Computed values

Compound	Space group	Case	measured	Theory	Remark	Result
lithium copper cobalt oxide (Li4CuCoO4)	#10	-	-	MACE-MPA-0 (machine-learned potential)	-	shear modulus (Hill average) 46.99 GPa; Young's modulus (Hill average) 118.5 GPa; Poisson's ratio (Hill average) 0.260; longitudinal speed of sound in a polycrystal 6.302 km/s; transverse speed of sound in a polycrystal 3.587 km/s; elastic Debye temperature 555.8 K
chromium iron silicide (Cr3FeSi4)	#146	-	-	MACE-MPA-0 (machine-learned potential)	-	energy of formation -0.35 eV/atom
RbAlSiO4	#173	+3% axial strain in the [11-20] direction	-	DFT (PBE)	-	energy relative to the unstrained cell 3.751 meV/atom; uniaxial stress, positive in tension 2.776 GPa
BaSrHfTiO6	#216	-	-	PW91	-	calculated smallest direct gap 2.411 eV
Fe2Co3Pt intermetallic	#65	-0.8% (100) biaxial strain	-	DFT (PBEsol)	-	longest distance from Pt to its first shell of neighbours 2.851 Å; strain normal to the (100) plane 0.537 %
CaPd2As2	I4/mmm	-3% biaxial strain in the (001) plane	-	DFT (r2SCAN)	doubtful	energy relative to the unstrained cell 13.79 meV/atom
ordered Hf0.5Zr0.5C	#166	-2% (0001) biaxial strain	-	DFT (PBE)	without LO-TO splitting	top optical phonon 697 cm-1
lithium tin molybdenum oxide (Li2SnMoO6)	#148	-3% (0001) biaxial strain	-	PET-OMAD-S (machine-learned potential)	-	lowest optical phonon at the zone centre (negative if imaginary) 167.3 cm⁻¹
Fe2Co2Ni	R3m	-3% biaxial strain in the (0001) plane	-	DFT (PBE)	-	lattice constant a 2.434 Å; lattice constant c 31.54 Å; density 8.877 g/cm³; mean distance to the nearest neighbour 2.434 Å; shortest distance from Fe to its first shell of neighbours 2.434 Å; longest distance from Fe to its first shell of neighbours 2.602 Å
Ba2InNbO6 (barium indium niobate)	#123	+1% (001) biaxial strain	-	revPBE	doubtful	hole mass (harmonic mean over directions) 0.655 m_e
ordered GaP0.5As0.5	#8	+1.2% (010) biaxial strain	-	DFT (PBEsol)	-	longest distance from P to its first shell of neighbours 2.400 Å; strain normal to the (010) plane -0.578 %
Bi2O2Se	I4/mmm	+0.8% biaxial strain in the (110) plane	unstrained Bi2O2Se (I4/mmm): volume 18.49 Å³/atom (diffraction)	DFT (PBEsol)	-	volume 18.5 Å³/atom